Calculated properties

According to DFT (PBE), Cd2InO [#63] has a density of 7.376 g/cc, a mean nearest-neighbour distance of 2.579 Å, a cell parameter a of 3.463 Å, a b-axis length of 19.60 Å, a cell length c of 4.718 Å and a mean distance d_avg of the 6 nearest atoms from the O site of 2.419 Å.
According to PBE+D3(BJ), WSSe [#156] has a density of 8.777 g/cc, a mean nearest-neighbour distance of 2.452 Å, a cell parameter a of 3.216 Å and a cell length c of 24.92 Å.
At the DFT (PBEsol) level, CoTiNiAl [#47] shows a density of 6.576 g/cc, a mean nearest-neighbour distance of 2.481 Å, a cell parameter a of 2.830 Å, a b-axis length of 4.076 Å, a cell length c of 4.214 Å and a mean distance d_avg of the 12 nearest atoms from the Ti site of 2.633 Å.
Measurements on ScAsO4 (I41/amd) find a = 6.72, c = 6.112 Å (zircon type). At the DFT (PBEsol) level, zircon-type ScAsO4 [#141] shows a density of 4.385 g/cc, a mean nearest-neighbour distance of 1.779 Å, a cell parameter a of 6.739 Å, a cell length c of 6.132 Å and a mean distance d_avg of the 4 nearest atoms from the As site of 1.706 Å.
According to DFT (PBE), PbTi2SnS6 [#123] has a density of 4.729 g/cc, a mean nearest-neighbour distance of 2.573 Å, a cell parameter a of 4.760 Å, a cell length c of 9.517 Å and a mean distance d_avg of the 2 nearest atoms from the S site of 2.380 Å.
According to DFT (PBEsol), Ba2Si3Ge [#2] has a density of 4.685 g/cc, a mean nearest-neighbour distance of 2.679 Å, a cell parameter a of 6.562 Å, a b-axis length of 6.563 Å and a cell length c of 7.801 Å.
At the DFT (PBEsol) level, Fe2PtPd [P4/mmm] (spins alternating (110) planes) shows a density of 12.98 g/cc and a mean nearest-neighbour distance of 2.635 Å.
At the r2SCAN meta-GGA level, SnSi2O6 [#21] shows a density of 3.091 g/cc, a mean nearest-neighbour distance of 1.646 Å, a cell parameter a of 5.188 Å, a b-axis length of 9.555 Å, a cell length c of 5.870 Å and a mean distance d_avg of the 4 nearest atoms from the Sn site of 1.923 Å.
Experiment gives NaTaO3 (perovskite type, Pnma) a density of 7.119 g/cm³ (X-ray cell volume). According to DFT (PBE), NaTaO3 [#148] has a density of 6.263 g/cc, a mean nearest-neighbour distance of 2.025 Å, a cell parameter a of 5.387 Å, a cell length c of 15.95 Å and a mean distance d_avg of the 6 nearest atoms from the Na site of 2.457 Å.
When unstrained C (diamond, Fd-3m) is measured, the density is 3.514 g/cm³ (293 K). At the DFT (PBEsol) level, diamond (C) (under biaxial strain of -1.5% in the (001) plane) shows a density of 3.650 g/cc, a mean nearest-neighbour distance of 1.526 Å, a shortest C–neighbor distance in the first coordination shell of 1.526 Å, a longest C bond length in the first coordination shell of 1.526 Å and a strain perpendicular to the (001) plane of 0.396 %.
In the lab, AgAlS2 (I-42d) shows a density of 3.94 g/cm³ (chalcopyrite) and a = 5.707, c = 10.28 Å (chalcopyrite, 298 K). At the r2SCAN meta-GGA level, chalcopyrite AgAlS2 shows a density of 3.903 g/cc, a mean nearest-neighbour distance of 2.333 Å, a cell parameter a of 5.723 Å, a cell length c of 10.34 Å and a mean distance d_avg of the 4 nearest atoms from the Al site of 2.256 Å.
According to DFT (PBEsol), TlGaPAs [Ima2] has a density of 6.365 g/cc, a mean nearest-neighbour distance of 2.466 Å, a cell parameter a of 8.203 Å, a b-axis length of 8.212 Å and a cell length c of 11.77 Å.
At the PBE+D3(BJ) level, ReSeTe [#156] shows a density of 10.28 g/cc, a mean nearest-neighbour distance of 2.596 Å, a cell parameter a of 3.339 Å, a cell length c of 26.29 Å and a mean distance d_avg of the 6 nearest atoms from the Re site of 2.616 Å.
According to DFT (PBEsol), PbSrHfNbO6 [#216] has a density of 8.150 g/cc, a mean nearest-neighbour distance of 2.183 Å, a cell parameter a of 8.142 Å and a mean distance d_avg of the 6 nearest atoms from the Nb site of 2.000 Å.
In experiments on EuGa2Al2 (I4/mmm), a = 4.339, c = 10.967 Å (single crystal, 298 K, synchrotron single-crystal X-ray diffraction). According to DFT (PBE), EuGa2Al2 [I4/mmm] has a density of 5.651 g/cc, a mean nearest-neighbour distance of 2.707 Å, a cell parameter a of 4.289 Å, a cell length c of 11.04 Å and a mean distance d_avg of the 16 nearest atoms from the Eu site of 3.388 Å.
According to DFT (PBEsol), SiSnGe2O8 [#65] has a density of 6.010 g/cc, a mean nearest-neighbour distance of 1.861 Å, a cell parameter a of 6.235 Å, a b-axis length of 6.347 Å, a cell length c of 5.866 Å and a mean distance d_avg of the 6 nearest atoms from the Si site of 1.815 Å.
At the r2SCAN meta-GGA level, Sn2MgO3 [#35] shows a density of 4.812 g/cc, a mean nearest-neighbour distance of 2.061 Å, a cell parameter a of 5.395 Å, a b-axis length of 16.18 Å, a cell length c of 4.897 Å and a mean distance d_avg of the 4 nearest atoms from the Mg site of 1.988 Å.
At the DFT (PBE) level, CsSb2Se6 [#227] shows a density of 4.499 g/cc, a mean nearest-neighbour distance of 2.832 Å, a cell parameter a of 13.59 Å and a mean distance d_avg of the 6 nearest atoms from the Sb site of 2.703 Å.
At the DFT (PBEsol) level, Ca4BiSbO [#107] shows a density of 4.744 g/cc, a mean nearest-neighbour distance of 2.684 Å, a cell parameter a of 4.658 Å, a cell length c of 16.36 Å and a mean distance d_avg of the 9 nearest atoms from the Bi site of 3.308 Å.
At the r2SCAN meta-GGA level, CuNbO3 [#148] shows a density of 5.973 g/cc, a mean nearest-neighbour distance of 1.949 Å, a cell parameter a of 5.258 Å, a cell length c of 14.24 Å and a minimum Cu–neighbor distance d_min of 2.062 Å.
Experimentally, unstrained Na2S (Fm-3m) has a density of 1.86 g/cm³ (298 K). According to DFT (PBE), antifluorite Na2S (under biaxial strain of +1.6% in the (001) plane) has a density of 1.794 g/cc, a mean nearest-neighbour distance of 2.863 Å, a shortest Na–neighbor distance in the first coordination shell of 2.863 Å, a longest Na bond length in the first coordination shell of 2.863 Å and a strain perpendicular to the (001) plane of -0.889 %.
At the r2SCAN meta-GGA level, SnSi7 [#8] shows a density of 3.016 g/cc, a mean nearest-neighbour distance of 2.381 Å, a cell parameter a of 14.66 Å, a b-axis length of 3.922 Å, a cell length c of 6.808 Å and a lattice angle β of the conventional cell of 117.5 deg.
According to DFT (PBEsol), OsRu3As8 [#12] has a density of 9.104 g/cc, a mean nearest-neighbour distance of 2.435 Å, a cell parameter a of 10.85 Å, a b-axis length of 5.953 Å, a cell length c of 6.172 Å and a lattice angle β of the conventional cell of 90.04 deg.
According to DFT (PBEsol), Ta3Hg [Pm-3m] has a density of 17.26 g/cc, a mean nearest-neighbour distance of 2.935 Å, a cell parameter a of 4.151 Å and a mean distance d_avg of the 12 nearest atoms from the Ta site of 2.935 Å.
According to DFT (PBE), SiSn [Fm-3m] (+0.75% biaxial strain in the (001) plane) has a density of 5.320 g/cc, a mean nearest-neighbour distance of 2.825 Å, a shortest Si–neighbor distance in the first coordination shell of 2.825 Å, a longest Si bond length in the first coordination shell of 2.848 Å and a strain perpendicular to the (001) plane of -0.070 %.
In the lab, ScN (Fm-3m) shows a density of 4.21 g/cm³ (cubic, theoretical density) and a = 4.505 Å (NaCl type). At the DFT (PBE) level, B1 ScN shows a density of 4.280 g/cc, a mean nearest-neighbour distance of 2.253 Å, a cell parameter a of 4.506 Å and a mean distance d_avg of the 6 nearest atoms from the Sc site of 2.253 Å.
According to r2SCAN meta-GGA, Li2La2Si3O10 [#139] has a density of 5.056 g/cc, a mean nearest-neighbour distance of 1.834 Å, a cell parameter a of 3.506 Å, a cell length c of 28.64 Å and a mean distance d_avg of the 5 nearest atoms from the Li site of 2.363 Å.
According to DFT (PBE), LaTi2TaO8 [#119] has a density of 5.614 g/cc, a mean nearest-neighbour distance of 1.896 Å, a cell parameter a of 7.094 Å, a cell length c of 6.390 Å and a mean distance d_avg of the 4 nearest atoms from the Ti site of 1.829 Å.
At the DFT (PBE) level, Sn4ZrGe3 [#156] shows a density of 5.197 g/cc, a mean nearest-neighbour distance of 2.689 Å, a cell parameter a of 4.396 Å, a cell length c of 14.97 Å and a mean distance d_avg of the 4 nearest atoms from the Zr site of 2.814 Å.
According to DFT (PBEsol), NaNbS3 [#161] has a density of 3.354 g/cc, a mean nearest-neighbour distance of 2.393 Å, a cell parameter a of 6.658 Å, a cell length c of 16.41 Å and a mean distance d_avg of the 6 nearest atoms from the Na site of 2.932 Å.
At the DFT (PBE) level, K3SbNb2O9 [#123] shows a density of 4.836 g/cc, a mean nearest-neighbour distance of 2.176 Å, a cell parameter a of 4.027 Å, a cell length c of 12.04 Å and a mean distance d_avg of the 6 nearest atoms from the Sb site of 2.013 Å.
At the PBE+D3(BJ) level, Pd2Te2SeS [#156] (P3m1-ordered, unlike-pair fraction 38%) shows a density of 7.811 g/cc, a mean nearest-neighbour distance of 2.584 Å, a cell parameter a of 3.858 Å and a cell length c of 19.10 Å.